Calculated properties

compound  space group  experiment  functional  result
tetragonal BaHCl  P4/nmm  volume 23.32 Å³/atom (diffraction)  r2SCAN meta-GGA  atomic volume 23.4 A^3/atom
orthorhombic Mo<sub>3</sub>MnB<sub>4</sub>  Pmm2  -  r2SCAN meta-GGA  volumetric mass density 8.07 g/cm3; formation energy ΔE<sub>cp</sub> relative to the most competing phases 10 meV/atom; cohesive energy (E<sub>coh</sub>) 6.11 eV per atom; density of states at the Fermi level 0.32 per eV per atom